Computed values

PBE gives trigonal Cr3O [P-31c, No. 163] (uniaxial strain ε = +1.2% along [0001]) a density of states within about 0.4 eV of the Fermi energy of 1.141 states/eV per atom.
SevenNet-l3i5 (machine-learned potential) gives KNaBi2Hf4O12 [Pmm2] (+1% biaxial strain in the (100) plane, other dimensions held) a strain energy of 2.705 meV per atom and a mean in-plane normal stress in the tension-positive convention of 2.953 GPa.
PBE predicts that a nanosheet of Se3Br has a mean distance to the closest neighbouring atom of 2.335 Å, a thickness d from the bottommost to the topmost atom of 7.828 Å, a lattice parameter along the a axis of 8.557 Å, a b-axis lattice constant of 13.86 Å and a mean first-shell distance at the Se site of 2.334 Å.
PET-OMat-S (machine-learned potential) gives La2TiO5 [Pnma] a cell volume per atom of 15.7 Å^3/atom. When it is measured, the volume is 15.47 Å³/atom (diffraction).